Calculations on ordered GaAs0.5P0.5 in P-4m2 (4 + 4 superlattice) with DFT (r2SCAN) yield a density of 4.746 g/cm^3, an average nearest-neighbor distance ⟨dNN⟩ of 2.403 Å, a unit-cell edge length a of 3.931 Å, a unit cell dimension c of 22.23 Å, a mean bond length at the P site for 4-fold coordination of 2.379 Å and a mean bond length at the As site for 4-fold coordination of 2.435 Å.

Calculations on KTlOSe in Pmm2 with DFT (PBEsol) yield a density of 5.199 g/cm^3, an average nearest-neighbor distance ⟨dNN⟩ of 2.413 Å, a unit-cell edge length a of 3.655 Å, a unit cell dimension b of 4.303 Å, a unit cell dimension c of 6.873 Å and a mean bond length at the Tl site for 2-fold coordination of 2.215 Å.

With DFT (PBEsol), we obtain for ordered Mg0.5Zn0.5O in P-4m2 (1 + 1 superlattice) a density of 4.263 g/cm^3, an average nearest-neighbor distance ⟨dNN⟩ of 1.973 Å, a unit-cell edge length a of 3.251 Å, a unit cell dimension c of 4.486 Å, a mean bond length at the Zn site for 4-fold coordination of 1.979 Å and a mean bond length at the Mg site for 4-fold coordination of 1.970 Å.

Calculations on In2AlGaO6 in R3 (2 + 2 superlattice) with DFT (PBE) yield a density of 6.352 g/cm^3, an average nearest-neighbor distance ⟨dNN⟩ of 1.977 Å, a unit-cell edge length a of 5.264 Å, a unit cell dimension c of 27.61 Å, a mean bond length at the Al site for 6-fold coordination of 1.976 Å and a mean bond length at the Ga site for 6-fold coordination of 2.040 Å.

Calculations on Ba1 Ca1 Nb1 O6 Zr1 in Amm2 (2 + 2 superlattice) with DFT (r2SCAN) yield a density of 5.466 g/cm^3, an average nearest-neighbor distance ⟨dNN⟩ of 2.156 Å, a unit-cell edge length a of 16.44 Å, a unit cell dimension b of 5.780 Å, a unit cell dimension c of 5.851 Å and a mean bond length at the Nb site for 6-fold coordination of 2.044 Å.

With DFT (PBEsol), we obtain for K2TlInO2Se2 in Pmm2 (1 + 1 superlattice) a density of 4.654 g/cm^3, an average nearest-neighbor distance ⟨dNN⟩ of 2.381 Å, a unit-cell edge length a of 3.607 Å, a unit cell dimension b of 4.239 Å, a unit cell dimension c of 13.71 Å and a mean bond length at the In site for 2-fold coordination of 2.120 Å.

With DFT (PBEsol), we obtain for Ag1 Cu1 Pd1 Sn1 in Pm (1 + 1 superlattice) a density of 10.36 g/cm^3, an average nearest-neighbor distance ⟨dNN⟩ of 2.730 Å, a unit-cell edge length a of 4.813 Å, a unit cell dimension b of 4.525 Å, a unit cell dimension c of 5.837 Å and a conventional unit-cell parameter β of 90.13 degrees.

With DFT (PBE), we obtain for ordered Al0.5Ga0.5N in Pmn2_1 (2 + 2 superlattice) a density of 4.624 g/cm^3, an average nearest-neighbor distance ⟨dNN⟩ of 1.917 Å, a unit-cell edge length a of 3.164 Å, a unit cell dimension b of 6.329 Å, a unit cell dimension c of 4.474 Å and a mean bond length at the Al site for 4-fold coordination of 1.908 Å.

With DFT (PBEsol), we obtain for InGaAl2P4 in Pm (2 + 2 superlattice) a density of 3.498 g/cm^3, an average nearest-neighbor distance ⟨dNN⟩ of 2.380 Å, a unit-cell edge length a of 6.788 Å, a unit cell dimension b of 3.923 Å, a unit cell dimension c of 12.92 Å and a conventional unit-cell parameter β of 90.08 degrees.

With DFT (PBE), we obtain for Hf5Ti5Nb2 in Pc (2 + 2 superlattice) a density of 9.299 g/cm^3, an average nearest-neighbor distance ⟨dNN⟩ of 2.830 Å, a unit-cell edge length a of 6.695 Å, a unit cell dimension b of 7.014 Å, a unit cell dimension c of 10.40 Å and a conventional unit-cell parameter β of 105.6 degrees.

Calculations on Be1 Br1 Cl1 in Pban (2 + 2 superlattice) with PBE+D3(BJ) yield a density of 2.803 g/cm^3, an average nearest-neighbor distance ⟨dNN⟩ of 2.094 Å, a unit-cell edge length a of 5.402 Å, a unit cell dimension b of 10.21 Å, a unit cell dimension c of 10.69 Å and a mean bond length at the Br site for 2-fold coordination of 2.188 Å.

Calculations on Hg1 S1 Se1 Zn1 in R3m (1 + 1 superlattice) with DFT (PBE) yield a density of 6.219 g/cm^3, an average nearest-neighbor distance ⟨dNN⟩ of 2.489 Å, a unit-cell edge length a of 4.112 Å, a unit cell dimension c of 20.62 Å, a mean bond length at the Se site for 4-fold coordination of 2.610 Å and a mean bond length at the S site for 4-fold coordination of 2.486 Å.

With DFT (PBEsol), we obtain for CdHgZn2Se2Te2 in Pmm2 (1 + 1 superlattice) a density of 6.350 g/cm^3, an average nearest-neighbor distance ⟨dNN⟩ of 2.564 Å, a unit-cell edge length a of 4.266 Å, a unit cell dimension b of 8.619 Å, a unit cell dimension c of 6.095 Å and a mean bond length at the Cd site for 4-fold coordination of 2.704 Å.

Calculations on ordered Mg0.5Hg0.5Te in P3m1 with DFT (PBEsol) yield a density of 5.848 g/cm^3, an average nearest-neighbor distance ⟨dNN⟩ of 2.801 Å, a unit-cell edge length a of 4.593 Å, a unit cell dimension c of 7.462 Å and a mean bond length at the Mg site for 4-fold coordination of 2.792 Å.

With DFT (PBEsol), we obtain for Pd1 Pt1 Se2 Te2 in P2 (2 + 2 superlattice) a density of 9.001 g/cm^3, an average nearest-neighbor distance ⟨dNN⟩ of 2.577 Å, a unit-cell edge length a of 4.997 Å, a unit cell dimension b of 7.786 Å, a unit cell dimension c of 6.778 Å and a conventional unit-cell parameter β of 91.15 degrees.

With DFT (PBE), we obtain for ordered In0.5Al0.5P in P-4m2 a density of 3.610 g/cm^3, an average nearest-neighbor distance ⟨dNN⟩ of 2.442 Å, a unit-cell edge length a of 4.044 Å, a unit cell dimension c of 5.731 Å and a mean bond length at the In site for 4-fold coordination of 2.557 Å.

With DFT (r2SCAN), we obtain for MoWGe2Si2 in Cmmm (1 + 1 superlattice) a density of 9.364 g/cm^3, an average nearest-neighbor distance ⟨dNN⟩ of 2.621 Å, a unit-cell edge length a of 4.620 Å, a unit cell dimension b of 7.992 Å, a unit cell dimension c of 4.623 Å and a mean bond length at the W site for 10-fold coordination of 2.665 Å.

With DFT (PBEsol), we obtain for CoNiPtCu3 in P3m1 (2 + 2 superlattice) a density of 11.71 g/cm^3, an average nearest-neighbor distance ⟨dNN⟩ of 2.491 Å, a unit-cell edge length a of 2.583 Å, a unit cell dimension c of 24.70 Å, a mean bond length at the Ni site for 12-fold coordination of 2.524 Å and a mean bond length at the Pt site for 12-fold coordination of 2.622 Å.

Calculations on Al2 As1 B1 In1 P1 Sb2 in Pmm2 (1 + 1 superlattice) with DFT (PBEsol) yield a density of 4.641 g/cm^3, an average nearest-neighbor distance ⟨dNN⟩ of 2.344 Å, a unit-cell edge length a of 4.013 Å, a unit cell dimension b of 8.156 Å, a unit cell dimension c of 5.783 Å and a mean bond length at the P site for 4-fold coordination of 2.457 Å.

Experiment gives AlPO4 (C2221) a density of 2.28 g/cm³ (orthorhombic (pseudotetragonal), calculated from X-ray cell) and a = 5.01 Å (C30 type, on the paper's own axes). With DFT-LDA, we obtain for low-cristobalite aluminium phosphate a density of 2.359 g/cm^3, an average nearest-neighbor distance ⟨dNN⟩ of 1.561 Å, a unit-cell edge length a of 7.034 Å, a unit cell dimension b of 7.040 Å, a unit cell dimension c of 6.933 Å and a mean bond length at the Al site for 4-fold coordination of 1.733 Å.

Calculations on Ag1 Au1 O4 Tl1 Y1 in P3m1 (1 + 1 superlattice) with DFT (PBEsol) yield a density of 8.481 g/cm^3, an average nearest-neighbor distance ⟨dNN⟩ of 2.084 Å, a unit-cell edge length a of 3.482 Å, a unit cell dimension c of 12.34 Å, a mean bond length at the Y site for 6-fold coordination of 2.256 Å and a mean bond length at the Tl site for 6-fold coordination of 2.295 Å.

Calculations on Ga1 In1 P1 Sb1 in Pmm2 with DFT (PBE) yield a density of 4.982 g/cm^3, an average nearest-neighbor distance ⟨dNN⟩ of 2.559 Å, a unit-cell edge length a of 4.253 Å, a unit cell dimension b of 4.316 Å, a unit cell dimension c of 6.124 Å and a mean bond length at the Sb site for 4-fold coordination of 2.730 Å.

With DFT (PBEsol), we obtain for FeCoSb2PS in Pm (2 + 2 superlattice) a density of 7.205 g/cm^3, an average nearest-neighbor distance ⟨dNN⟩ of 2.313 Å, a unit-cell edge length a of 5.033 Å, a unit cell dimension b of 3.269 Å, a unit cell dimension c of 11.80 Å and a conventional unit-cell parameter β of 90.47 degrees.

Calculations on As2 Ca2 O1 Sr2 in I4/mmm (1 + 1 superlattice) with DFT (r2SCAN) yield a density of 3.875 g/cm^3, an average nearest-neighbor distance ⟨dNN⟩ of 2.637 Å, a unit-cell edge length a of 4.805 Å, a unit cell dimension c of 15.63 Å, a mean bond length at the Sr site for 2-fold coordination of 2.403 Å and a mean bond length at the Ca site for 2-fold coordination of 2.812 Å.

Calculations on Ge1 Ni4 Pt1 Si2 in Pmm2 (2 + 2 superlattice) with DFT (PBE) yield a density of 9.283 g/cm^3, an average nearest-neighbor distance ⟨dNN⟩ of 2.355 Å, a unit-cell edge length a of 2.883 Å, a unit cell dimension b of 13.62 Å, a unit cell dimension c of 5.092 Å and a mean bond length at the Ge site for 10-fold coordination of 2.603 Å.

Calculations on Ir1 Mo2 Nb2 Pt1 W2 in P1 (4 + 4 superlattice) with DFT (r2SCAN) yield a density of 14.66 g/cm^3, an average nearest-neighbor distance ⟨dNN⟩ of 2.570 Å, a unit-cell edge length a of 5.043 Å, a unit cell dimension b of 5.044 Å, a unit cell dimension c of 10.09 Å and a mean bond length at the Mo site for 14-fold coordination of 2.930 Å.

With DFT (PBE), we obtain for Cd2TeSe in P4/nmm (4 + 4 superlattice) a density of 6.800 g/cm^3, an average nearest-neighbor distance ⟨dNN⟩ of 2.872 Å, a unit-cell edge length a of 4.194 Å, a unit cell dimension c of 23.95 Å, a mean bond length at the Te site for 6-fold coordination of 3.037 Å and a mean bond length at the Se site for 6-fold coordination of 2.916 Å.

Calculations on Ag1 Al1 S1 Se1 in P-4 (2 + 2 superlattice) with DFT (PBEsol) yield a density of 4.577 g/cm^3, an average nearest-neighbor distance ⟨dNN⟩ of 2.375 Å, a unit-cell edge length a of 5.764 Å, a unit cell dimension c of 10.74 Å, a mean bond length at the Se site for 4-fold coordination of 2.498 Å and a mean bond length at the S site for 4-fold coordination of 2.397 Å.

With r2SCAN+rVV10, we obtain for Mo1 Nb1 S1 Se3 in Pmm2 a density of 6.097 g/cm^3, an average nearest-neighbor distance ⟨dNN⟩ of 2.503 Å, a unit-cell edge length a of 3.363 Å, a unit cell dimension b of 12.75 Å, a unit cell dimension c of 5.817 Å and a mean bond length at the Mo site for 6-fold coordination of 2.521 Å.

Experiment gives ZnGeAs2 (I-42d) a density of 5.32 g/cm³ (chalcopyrite) and a = 5.67, c = 11.15 Å (diffraction). Calculations on chalcopyrite zinc germanium arsenide in I-42d with DFT (PBEsol) yield a density of 5.337 g/cm^3, an average nearest-neighbor distance ⟨dNN⟩ of 2.439 Å, a unit-cell edge length a of 5.658 Å, a unit cell dimension c of 11.19 Å and a mean bond length at the As site for 4-fold coordination of 2.441 Å.

Calculations on Bi1 Na1 Se1 Te1 in P3m1 (3 + 3 superlattice) with DFT (PBE) yield a density of 4.955 g/cm^3, an average nearest-neighbor distance ⟨dNN⟩ of 2.893 Å, a unit-cell edge length a of 5.196 Å, a unit cell dimension c of 18.86 Å, a mean bond length at the Te site for 4-fold coordination of 3.015 Å and a mean bond length at the Se site for 4-fold coordination of 2.976 Å.

With DFT (PBEsol), we obtain for CuAu-I Ga0.5Al0.5As a density of 4.485 g/cm^3, an average nearest-neighbor distance ⟨dNN⟩ of 2.456 Å, a unit-cell edge length a of 4.013 Å, a unit cell dimension c of 5.667 Å and a mean bond length at the As site for 4-fold coordination of 2.456 Å.